Computed values

compound  space group  system  method  remark  result  observed
NdMgAg2  R-3m  -  DFT (r2SCAN)  -  density 7.06 g/cm³; states at Fermi level 0.815 per eV per atom  -
WRe2Ni2Os intermetallic  P2_1/m, #11  -  DFT (r2SCAN)  -  volume 13 Å³/atom  -
rubidium ruthenium oxide Rb3RuO4  I-42m, #121  -  DFT (r2SCAN)  -  net magnetic moment 0.0 μB/atom  -
cesium mercury fluoride Cs2HgF4  I4/mmm, #139  -  DFT (r2SCAN)  -  density 5.75 g/cm³; energy above competing phases -20 meV/atom; cohesive energy 3.17 eV/atom  -
CCaN2  R-3m, #166  -  r2SCAN+rVV10  -  volume 14 Å³/atom  volume 14.54 Å³/atom (diffraction)
lanthanum bismuth telluride LaBiTe3  R3m, #160  -  r2SCAN+rVV10  -  formation energy -1.0 eV/atom  -
Ho3Mg3PtIn2 intermetallic  P-62m, #189  element: H  DFT (r2SCAN)  4f levels left out  mean binding energy of H in the voids 0.38 eV per atom; swelling on filling with H 0.2 %; H atoms taken up per formula unit 1; energy above rivals once filled with H 56 meV per atom; size of the change of volume for each H atom added 0.3 Å³  -
B2O4Zn  C2, #5  -  hybrid DFT (HSE06)  -  net magnetic moment 0.0 μB/atom  -
YH2Cl  Cmcm  -  r2SCAN+rVV10  -  formation energy -1.4 eV/atom  -
BrCsO3U  P2_1/m, #11  -  DFT (r2SCAN)  -  density 5.66 g/cm³; energy above competing phases -28 meV/atom; cohesive energy 5.52 eV/atom  -
H3PS  P-1, #2  -  r2SCAN+D4  -  theoretical least direct gap 3.37 eV  -
scandium chromium iron silicide ScCrFeSi2  P4_2/mmc, #131  -  DFT (r2SCAN)  -  theoretical band gap 0.0 eV  -